Simulation summary

crystal	symmetry	system	method	remark	result	lab value
hexagonal tantalum vanadium nitride (TaVN2)	P-6m2, hexagonal	-	RPBE	doubtful	density of electronic states g(E) within roughly 0.2 eV on either side of the Fermi level 0.082 states/eV per atom	-
hexagonal indium gallium nitride (InGa2N3)	P63mc, hexagonal	biaxially strained by -1.5% in the (0001) plane, cell otherwise fixed	HSE06@PBE	-	computed smallest direct gap 1.571 eV	-
tetragonal CsAuI3	I4/mmm	-	PBE0@PBE	-	computed smallest direct gap 1.735 eV	optical gap 1.31 eV (distorted perovskite, optical reflectivity)
hexagonal TaWSe2Te2	P-6m2, hexagonal	uniaxial strain ∥ [1-100]: +1.6%, transverse dimensions constant	optB86b-vdW	-	computed energy band gap 0.00 eV	-
CrOBr	-	isolated sheet, in-plane strain: -3%, biaxial	PET-OMat-S (machine-learned potential)	-	E(ε) − E(0) 21.39 meV per atom; average in-plane stress (tensile positive) -5.508 N/m	-
rock-salt VC	-	-0.8% isotropic strain within the (001) plane	PBEsol	-	frequency of the lowest Γ-point optical mode (negative values denote imaginary frequencies) 557.8 cm⁻¹	-
Sn2GeSiS8	Cmm2	-	LDA	-	calculated density 4.051 g/cm³; mean nearest-neighbor separation 2.341 Å; unit-cell parameter a 8.202 Å; unit-cell parameter b 8.239 Å; lattice parameter c 7.214 Å; avg. 1NN shell distance (S site) 2.423 Å	-
trigonal titanium oxide (TiO2)	P3121, trigonal	-	SCAN	doubtful: it includes the strain energy of another functional's geometry	total energy with respect to the rutile-type structure 160.7 meV per atom	-
Cu3Au-type MnPt3	-	NM calculation	PBE	-	unit-cell parameter a 3.869 Å; calculated density 18.35 g/cm³; mean nearest-neighbor separation 2.736 Å	MnPt3 (cP4, Pm-3m): a = 3.9 Å
fcc La	Fm-3m	-	rSCAN	-	cell volume per atom 37.0 Å³ per atom	volume 37.13 Å³/atom (diffraction)
hexagonal titanium chromium silicide (Ti2Cr3Si)	P63/mmc, hexagonal	-	PBE	-	cell volume per atom 13.4 Å³ per atom	-
Fe3PtNi	P4mm	+0.8% uniaxial strain along [001]	PBEsol	-	cell volume per atom 12.0 Å³ per atom	-